{"formula": "YbPdAg4", "sg": "F-43m", "case": "on the lattice of YbPdCu4", "xc": "DFT-r2SCAN", "remark": "doubtful", "electronic density of states near the Fermi level (within about 0.2 eV) [states/eV per atom]": 0.574}
{"formula": "Ga4B2As3Sb3", "sg": "P3m1, trigonal", "case": "+1% biaxial strain in the (0001) plane", "xc": "DFT-PBEsol", "remark": "without LO-TO splitting", "ω_max(Γ) [cm^-1]": 624}
{"formula": "FePt3B2", "sg": "Fmm2, orthorhombic", "xc": "r2SCAN-L", "net magnetic moment μ [μB/atom]": 0.46}
{"formula": "RbTaO3", "sg": "R-3", "xc": "DFT-r2SCAN", "atomic volume [Å^3/atom]": 16.3, "expt.": "RbTaO3 (C2/m): volume 16.53 Å³/atom (diffraction)"}
{"formula": "Mo2Co2PtNi", "sg": "P4/mmm, tetragonal", "xc": "DFT-HSE06", "enthalpy of formation [eV atom⁻¹]": 0.45}
{"formula": "Pb3Ge2Si", "sg": "P3m1, trigonal", "case": "on the lattice of Sn3Ge2Si", "xc": "r2SCAN+rVV10", "electronic density of states near the Fermi level (within about 0.2 eV) [states/eV per atom]": 0.070}
{"formula": "Ti4Ga2CN", "sg": "P-3m1, trigonal", "xc": "PET-MAD-S 1.6 (machine-learned potential)", "bulk modulus [GPa]": 136}
{"formula": "RhPdZnAl", "sg": "P4mm, tetragonal", "case": "+1.5% uniaxial strain along [110]", "xc": "DFT-PBEsol", "lowest optical-branch frequency at the BZ center (negative for an imaginary mode) [cm^-1]": 119.8}
{"formula": "Si3GeTe4I4", "sg": "P1, triclinic", "case": "-2.25% biaxial strain in the (010) plane", "xc": "rVV10", "strain energy [meV per atom]": 4.319, "mean in-plane normal stress in the tension-positive convention [GPa]": -0.919}
{"formula": "Ca2Ag3Au", "sg": "R-3m, rhombohedral", "xc": "DFT-PBEsol", "lowest optical-branch frequency at the BZ center (negative for an imaginary mode) [cm^-1]": 59.23}
{"formula": "InGaPSb", "sg": "R3m, rhombohedral", "case": "+2.4% uniaxial strain along [0001]", "xc": "DFT-r2SCAN", "⟨ε⊥⟩ [%]": -0.498}
{"formula": "rhombohedral Sb2Te3", "sg": "R-3m, rhombohedral", "case": "+1.2% shear strain between [1-100] and [11-20]", "xc": "MACE-MPA-0+D3(BJ) (machine-learned potential)", "lowest optical-branch frequency at the BZ center (negative for an imaginary mode) [cm^-1]": 55.34}